In the lab, Bi2MoO6 (orthorhombic gamma (Aurivillius), Pca21) shows a band gap of 2.64 eV (powder, UV-visible diffuse reflectance). r2SCAN gives Bi2MoO6 (Pbca) a r2SCAN-calculated gap in the absence of spin-orbit effects of 0.50 eV. r2SCAN predicts that SeOCl2 (No. 14) has a r2SCAN-calculated gap in the absence of spin-orbit effects of 3.49 eV. r2SCAN predicts that MgHg2Te3 (No. 9) has a r2SCAN-calculated gap in the absence of spin-orbit effects of 0.70 eV. r2SCAN gives FrSb2 (C2/m) a r2SCAN-calculated gap in the absence of spin-orbit effects of 0.74 eV. r2SCAN predicts that ZnBeTe2 (No. 115) has a r2SCAN-calculated gap in the absence of spin-orbit effects of 2.05 eV. r2SCAN gives Ca5AsN5 (No. 57) a r2SCAN-calculated gap in the absence of spin-orbit effects of 2.27 eV. r2SCAN predicts that C9H14ClNO4 (No. 2) has a r2SCAN-calculated gap in the absence of spin-orbit effects of 4.68 eV. r2SCAN predicts that ScSbO3 (No. 160) has a r2SCAN-calculated gap in the absence of spin-orbit effects of 3.93 eV. r2SCAN gives santite (KB5O6(OH)4·2H2O) a r2SCAN-calculated gap in the absence of spin-orbit effects of 6.39 eV. r2SCAN gives Pb3Po2I2 (No. 12) a r2SCAN-calculated gap in the absence of spin-orbit effects of 1.05 eV. r2SCAN predicts that CsLu(BH4)4 (No. 88) has a r2SCAN-calculated gap in the absence of spin-orbit effects of 6.73 eV. r2SCAN predicts that BaMgMo2O8 (No. 164) has a r2SCAN-calculated gap in the absence of spin-orbit effects of 4.62 eV. r2SCAN gives UTeO6 (P21/c) a r2SCAN-calculated gap in the absence of spin-orbit effects of 1.98 eV. r2SCAN gives Li2YNpO6 (No. 148) a r2SCAN-calculated gap in the absence of spin-orbit effects of 1.44 eV. r2SCAN predicts that C5H7Cl2NO2 (No. 14) has a r2SCAN-calculated gap in the absence of spin-orbit effects of 3.29 eV. r2SCAN gives C22H14O3 (No. 2) a r2SCAN-calculated gap in the absence of spin-orbit effects of 2.96 eV.